Simulation summary

Formula; Symmetry; Case; experimental value; Functional; Remark; Result
tetragonal SrBaSb; P4/nmm, no. 129; -; -; GGA-PBEsol; doubtful; unscreened plasma frequency along c 2.827 eV
orthorhombic V2NbHfC4; Cmmm, no. 65; -; -; GGA-PBEsol; -; cell volume per atom 10 Å3/atom
rhombohedral ordered AlP0.6Sb0.4; R3m, no. 160; -; -; PET-OMat-S (machine-learned potential); -; "elastic modulus C44 30.50 GPa; polycrystalline Poisson's ratio ν (Hill average) 0.270; Vickers hardness predicted by an empirical model 5.175 GPa; longitudinal acoustic velocity (polycrystalline average) 5.812 km/s; polycrystalline shear wave velocity 3.261 km/s; Debye temperature from elastic wave velocities 373.1 K"
BaCaZnP2; Cmc21; -; -; GGA-PBEsol; -; conduction-band effective mass 0.31 m_0
orthorhombic Hg3BeS2Se2; Fmm2, no. 42; (001) plane strained biaxially by -1%; -; HSE; -; "unit cell dimension a 8.062 angstrom; cell parameter along the b axis 8.155 angstrom; cell length c 11.59 angstrom; ρ 7.263 g/cm^3; average nearest-neighbor distance 2.319 angstrom; shortest Be nearest-neighbour distance 2.102 angstrom"
kesterite CdCu2GeSe4; -; -; CdCu2GeSe4 (tetragonal stannite, I-42m): band gap 1.2 eV (single crystal, 300 K, optical absorption); LAK; -; calculated band gap 0.4 eV
orthorhombic Zn2AuLaGe; Fmm2, no. 42; -; -; GGA-PBEsol; -; "unit cell dimension a 5.975 angstrom; cell parameter along the b axis 5.980 angstrom; cell length c 10.98 angstrom; ρ 9.130 g/cm^3; average nearest-neighbor distance 2.679 angstrom; Au–neighbour distance averaged over the 5 closest atoms 2.565 angstrom"
tetragonal AuPdSrSi2; I-4m2, no. 119; +1.2% [110] uniaxial strain; -; HSE; -; lowest q = 0 optical phonon frequency ν_opt (minus sign if imaginary) 56.50 1/cm
trigonal ReNbSe2Te2; P3m1, no. 156; -; -; vdW-DF; -; ΔEf -0.2 eV atom⁻¹
Sc4InB2S; P-6m2; -; -; HSE; doubtful: it includes the strain energy of another functional's geometry; ΔEf -0.7 eV atom⁻¹
P2SSe2; Immm; -; -; r²SCAN; -; ΔEf 0.2 eV atom⁻¹
orthorhombic RhP; Cmcm, no. 63; -; -; rev-vdW-DF2; -; cell volume per atom 16 Å3/atom
tetragonal Hf2GeN4; I-42d, no. 122; +2.4% [001] uniaxial strain; -; r²SCAN; -; ⟨ε⊥⟩ -0.545 %
triclinic ordered AuSI0.25Br0.75; P1, no. 1; -; -; HSE06+D3(BJ); -; bulk modulus 29 GPa
hexagonal NbSe2; P6_3/mmc, no. 194; -; -; SCAN+rVV10; -; ΔEf -0.9 eV atom⁻¹
tetragonal Li2CsF3; I4/mmm, no. 139; -; -; RPA@r²SCAN; -; ΔEf -3.0 eV atom⁻¹
orthorhombic AlCaNO; Pmc2_1, no. 26; -; -; HSE; -; calculated minimum direct band gap 3.581 eV
RhPd; P4/mmm; on the lattice of RhNi; -; r²SCAN; -; electron-phonon resistivity at 300 K 4 micro-ohm cm
trigonal SnYCsCl6; P312, no. 149; (0001) plane strained biaxially by -1.5%; -; GGA-PBEsol; -; "elastic strain energy 1.384 meV atom⁻¹; half-trace of the in-plane stress tensor (compression negative) -0.397 GPa"
Ga4Al4NAs7; R3m; -; -; PET-OMat-S (machine-learned potential); -; ΔEf -0.3 eV atom⁻¹
orthorhombic ordered Ba1.5Ca0.5IrAgN; Fmmm, no. 69; -; -; HSE; -; ΔEf -0.4 eV atom⁻¹
tetragonal PdBaGe3; I4mm, no. 107; at 2 gigapascals; PdBaGe3 (I4mm) at ambient pressure: a = 4.551 Å (single crystal, single-crystal X-ray diffraction); r²SCAN; -; "unit cell dimension a 4.551 angstrom; cell length c 10.27 angstrom; ρ 7.209 g/cm^3; average nearest-neighbor distance 2.711 angstrom; shortest Ba nearest-neighbour distance 3.394 angstrom; longest Ba–neighbour distance in the first coordination sphere 3.639 angstrom"
Rb4SnPbAs4; I222; -; -; r²SCAN+rVV10; -; cell volume per atom 37 Å3/atom
monoclinic PdPtTe4; P2_1/c, no. 14; -; -; PBEsol+DMFT; -; "largest long-lived d-shell local moment in the paramagnetic state 0.032 μB; maximum instantaneous local moment of a d shell 0.758 μB; quasi-particle mass in units of the bare band mass 1.013"
tetragonal ordered Zr2.5Ti0.5Sn; I4/mmm, no. 139; -; -; DFT-LDA; -; cell volume per atom 20 Å3/atom
rhombohedral Zn4PbS4Te; R3m, no. 160; -; -; DFT-LDA; -; ΔEf -0.6 eV atom⁻¹
rhombohedral ordered Al0.5Ga0.5N; R3m, no. 160; (0001) plane strained biaxially by -0.8%; -; HSE; -; calculated band gap 4.0 eV
tetragonal ZnSiSb2; I-42d, no. 122; -; -; r²SCAN+D3(BJ)-ATM; -; calculated band gap 0.9 eV
trigonal ordered GaP0.5As0.25Sb0.25; P3m1, no. 156; -2% [1-100] uniaxial strain; -; CAM-B3LYP; -; "elastic strain energy 4.042 meV atom⁻¹; σ (uniaxial, tension positive) -2.848 GPa"
rhombohedral ordered Cd0.75Zn0.25Se; R3m, no. 160; -; -; DFT-LDA; -; ΔEf -0.5 eV atom⁻¹
GaAl3As4; Pmm2; -; Ga0.25Al0.75As (alloy, F-43m): band gap 2.0 eV (300 K, indirect, Schottky barrier photoresponse); HSE; -; calculated band gap 2.1 eV
orthorhombic CaBaSi; Pnma, no. 62; -; -; r²SCAN; -; bulk modulus 33 GPa